compound; space group; system; functional; remark; result; experiment
MgTiCl6; No. 147; -; HSE06; -; formation energy -1.77 eV/atom; -
Sc2MnCdC; P4/mmm; -; SevenNet-l3i5 (machine-learned potential); -; formation energy -0.32 eV/atom; -
Sc2Ge3S3Te3; No. 160; -; LDA; -; density of states within about 0.4 eV of the Fermi level 0.269 states/eV per atom; -
Al5GaP5As; No. 25; -; GFN1-xTB (tight binding); -; "shear modulus (Hill average) 36.01 GPa; Young's modulus (Hill average) 92.06 GPa; Poisson's ratio (Hill average) 0.278; Vickers hardness (empirical estimate) 5.438 GPa; longitudinal speed of sound in a polycrystal 6.487 km/s; transverse speed of sound in a polycrystal 3.596 km/s"; -
La3Ni4Ga2; No. 12; -1.6% biaxial strain in the (100) plane; MACE-MPA-0 (machine-learned potential); -; volume 19.6 Å³/atom; unstrained La3Ni4Ga2 (C2/m): volume = 19.89 Å³/atom (diffraction)
BaSrZr2O6; Amm2; -1% biaxial strain in the (100) plane; PBEsol; doubtful: the result may have an error that comes from the set-up or the analysis; hole mass (harmonic mean over directions) 1.367 m_e; -
WAu4; No. 87; -; HSE06; -; "elastic constant C33 214.9 GPa; elastic constant C44 34.03 GPa; Poisson's ratio (Hill average) 0.411; longitudinal speed of sound in a polycrystal 3.520 km/s; transverse speed of sound in a polycrystal 1.369 km/s; elastic Debye temperature 180.0 K"; -
FeGe2F6; No. 2; -3% biaxial strain in the (001) plane; r2SCAN+rVV10; -; "lattice constant a 4.867 Å; lattice constant b 4.892 Å; lattice constant c 5.988 Å; density 3.989 g/cm³; mean distance to the nearest neighbour 1.883 Å; shortest distance from Fe to its first shell of neighbours 2.003 Å"; -
CuFeCl3Br; No. 1; -; PBEsol; -; "lattice constant a 5.479 Å; lattice constant b 5.549 Å; lattice constant c 6.360 Å; density 3.276 g/cm³; mean distance to the nearest neighbour 2.233 Å"; -
CsMg2Cd2As3; No. 47; -; HSE06; -; bulk modulus 28 GPa; -
CsBi4Te6; No. 12; +1% biaxial strain in the (100) plane; HSE06; -; volume 38.4 Å³/atom; unstrained CsBi4Te6 (C2/m): volume = 36.49 Å³/atom (293 K, diffraction)
PdInF6; P-1; -1.2% uniaxial strain along [100]; SevenNet-0 (machine-learned potential); -; volume 14.4 Å³/atom; -
Zr3NbAl2C2; P3m1; +2% biaxial strain in the (0001) plane; HSE06; -; calculated band gap 0.00 eV; -
Co2PtNi3; No. 156; -3.6% biaxial strain in the (0001) plane, other dimensions held; AM05; -; net magnetic moment 0.89 μB/atom; -
CoPtPdNi5; No. 123; -0.5% uniaxial strain along [110]; PBEsol; -; volume 11.6 Å³/atom; -
LuScSi2; Amm2; -; r2SCAN+D3(BJ); -; volume 18.7 Å³/atom; -
IrCu2Al3; No. 164; -; PBEsol; -; density of states within about 0.2 eV of the Fermi level 0.268 states/eV per atom; -
C7H6ClNO2; No. 2; -; HSE06+D3; doubtful; mean electron effective mass 4.32 m_e; -
SrPb5Se6; No. 12; -; HSE12; -; calculated smallest direct gap 1.587 eV; -
CsLi2I3; No. 115; -; r2SCAN; doubtful; hole mass (harmonic mean over directions) 1.548 m_e; -
Ag3PSe4; No. 31; +3% biaxial strain in the (001) plane, other dimensions held; r2SCAN; -; calculated band gap 0.72 eV; -
C20Cl14N4; No. 2; at 3 GPa; r2SCAN+D3(BJ); -; mean electron effective mass 1.65 m_e; -
LaYAl2O6; No. 44; -; GW (G₀W₀@PBE); -; calculated band gap 5.97 eV; -
CrWPt6; No. 187; -; MACE-MPA-0 (machine-learned potential); -; lowest optical phonon at the zone centre (negative if imaginary) 56.77 cm⁻¹; -